With HSE03, we obtain for RbAgBr2 (P-3m1) a calculated direct gap E_g,dir of 3.383 eV.
With r²SCAN+SOC, we obtain for rock-salt InN (Fm-3m) a calculated direct gap E_g,dir of 1.228 eV. As measured, InN (wurtzite, P63mc) has a band gap of 0.69 eV (298 K).
Calculations on a 2D slab of GeTaVS6 with DFT (PBE) yield a calculated direct gap E_g,dir of 0.379 eV.
With HSE06@PBE, we obtain for ordered Na1.5Li1.5P (P3m1) a calculated direct gap E_g,dir of 1.815 eV.
Calculations on anti-Ruddlesden–Popper Ba4As2O (+0.8% (100) biaxial strain) with PBE+D3(BJ) yield a calculated direct gap E_g,dir of 0.609 eV.
Calculations on ScAlO3 (R32) (under 2 GPa) with revPBE yield a calculated direct gap E_g,dir of 4.425 eV.
With DFT (PBEsol), we obtain for ordered In0.5Ga0.5N (P3m1) (+2% (0001) biaxial strain) a calculated direct gap E_g,dir of 0.299 eV. In experiments on In0.5Ga0.5N (alloy, wurtzite, P63mc), the band gap is 1.75 eV (film, 295 K, optical absorption).
With DFT-LDA, we obtain for RbMgLaMoO6 (F-43m) a calculated direct gap E_g,dir of 1.935 eV.